Task: estimate the PET-OMAD-S (machine-learned potential) result for tetragonal CdAlGaS₄ [I4̄, #82].
Answer: volume 22.1 Å³/atom

Q: What does PBEsol give for VMnB2 [Amm2]?
A: The volume is 8.4 Å³/atom.

As measured, CdIn2O4 (Fd-3m) has a volume of 13.75 Å³/atom (diffraction).
Task: estimate the PBE result for spinel cadmium indate [Fd3̄m, #227].
Answer: volume 14.4 Å³/atom

Task: estimate the PBE result for orthorhombic ZrTa₂Si₆ [C222, #21].
Answer: volume 15.3 Å³/atom

Task: estimate the MACE-MPA-0 (machine-learned potential) result for Ge3Si3N8 [C2].
Answer: volume 10.7 Å³/atom

In experiments on LiTaO3 (R3c), the volume is 10.56 Å³/atom (diffraction).
Q: What does PBE give for ferroelectric lithium tantalate [R3c, #161]?
A: The volume is 10.9 Å³/atom.

Task: estimate the MACE-MPA-0 (machine-learned potential) result for cubic Ba₂ZrTiO₆ [Fm3̄m, #225].
Answer: volume 14.2 Å³/atom

Task: estimate the r2SCAN result for monoclinic Al₆NP₂As₃ [Cm, #8].
Answer: volume 19.6 Å³/atom

Q: What does MACE-MPA-0+D3(BJ) (machine-learned potential) give for monoclinic Cd₃HgCl₅Br₃ [Cm, #8]?
A: The volume is 27.1 Å³/atom.

Task: estimate the MACE-MPA-0 (machine-learned potential) result for Y2Sc3N5 [Immm].
Answer: volume 12.9 Å³/atom

Measurements on ReSTe (F-43m) find a volume of 21.11 Å³/atom (296 K, diffraction).
Q: What does PBEsol give for ReSTe [F-43m]?
A: The volume is 21.0 Å³/atom.

Task: estimate the r2SCAN result for monoclinic In₅AlAs₂Sb₄ [Pm, #6].
Answer: volume 31.9 Å³/atom

Task: estimate the MACE-MPA-0 (machine-learned potential) result for orthorhombic CdAl₂ [Immm, #71] (remark: doubtful: it relaxed to a cell whose proportions differ from the given one's by over 8%).
Answer: volume 19.2 Å³/atom

Task: estimate the PBE result for trigonal NiAs₂O₆ [P3̄1m, #162].
Answer: volume 10.1 Å³/atom

Task: estimate the PBEsol result for trigonal GeTiO₄ [P321, #150].
Answer: volume 19.4 Å³/atom

Q: What does LAK give for orthorhombic Y₃Sc₃FeP₂ [Amm2, #38]?
A: The volume is 21.8 Å³/atom.